DFT-PBEsol gives KClF4 (potassium tetrafluorochlorate(III)) (#140) (in the unit cell of KBrF4) a calculated band-gap energy of 3.46 eV.
DFT-PBEsol gives Hf2Co12P7 (P-6) (spins ferromagnetic) a calculated band-gap energy of 0.00 eV.
DFT-PBEsol predicts that marcasite FeTe2 (Pnnm) has a calculated band-gap energy of 0.00 eV. When it is measured, the band gap is 0.35 eV (electrical transport).
HSE06@PBE predicts that CsLaMoO5 (P4/nmm) (at 3 GPa) has a calculated band-gap energy of 4.93 eV.
rev-vdW-DF2 gives α-SnO (P4/nmm) (-0.75% biaxial strain in the (001) plane) a calculated band-gap energy of 0.00 eV. Measurements on unstrained SnO (P4/nmm) find a band gap of 0.7 eV (indirect, optical absorption).
DFT-PBEsol predicts that BiRuTi2O6 (#146) (pressurized to 5 GPa) has a calculated band-gap energy of 0.00 eV.
GW (G0W0@PBE) gives ScInGa2O6 (#146) a calculated band-gap energy of 4.40 eV.
DFT-PBEsol gives T2-MgAl2C2 (-0.8% (11-20) biaxial strain) a calculated band-gap energy of 1.62 eV.
DFT (LDA) gives anatase titanium(IV) oxide a calculated band-gap energy of 2.01 eV. Experimentally, TiO2 (I41/amd) has a band gap of 3.2 eV (anatase, bulk).
HSEsol predicts that ordered CuGa0.5Al0.5O2 (#58) (-4.5% (001) biaxial strain) has a calculated band-gap energy of 3.40 eV. Measurements on unstrained CuGa0.5Al0.5O2 (alloy, R-3m) find a band gap of 2.84 eV (optical absorption).
DFT (LDA) gives LaB6 (lanthanum hexaboride) (#221) (pressurized to 5 GPa) a calculated band-gap energy of 0.00 eV.
PBE0@PBE gives Rb2GeSe3 (#12) ([001] axis strained uniaxially by -1.6%) a calculated band-gap energy of 3.12 eV.
DFT (LDA) gives ZrAl5C6 (#12) (strained +3% in shear between [010] and [001]) a calculated band-gap energy of 0.00 eV.
HSEsol predicts that RbFeCl3 (#194) (-1% (0001) biaxial strain) has a calculated band-gap energy of 2.87 eV.
MS2 gives L10 PtZn (P4/mmm) (-3.6% biaxial strain in the (001) plane) a calculated band-gap energy of 0.00 eV.
SCAN gives CSi2O6 (#21) a calculated band-gap energy of 6.54 eV.
hybrid DFT (HSE06) predicts that ordered HgS0.8Se0.2 (#119) has a calculated band-gap energy of 0.26 eV.
PBE+D3(BJ) gives an atomically thin sheet of ordered InTe0.25Se0.625S0.125 (in-plane uniaxial ε = -3%, ⊥ shortest lattice translation) a calculated band-gap energy of 1.73 eV.
r²SCAN+rVV10 gives HfSSe (#156) (-1.2% (0001) biaxial strain) a calculated band-gap energy of 0.66 eV.
DFT-PBEsol predicts that NaLi2CuO2 (#107) (+3% biaxial strain in (001), no Poisson relaxation) has a calculated band-gap energy of 2.17 eV.
AM05 gives MgSn5O6 (#99) a calculated band-gap energy of 0.46 eV.
HSEsol predicts that BaSrHf2O6 (P4/mmm) (at 10 GPa) has a calculated band-gap energy of 5.13 eV.
DFT (LDA) predicts that Cu2CdSnO4 (#164) (+1.5% (0001) biaxial strain) has a calculated band-gap energy of 0.00 eV.
DFT-PBEsol predicts that ordered In0.5Ga0.5AlS3 (#6) has a calculated band-gap energy of 1.41 eV.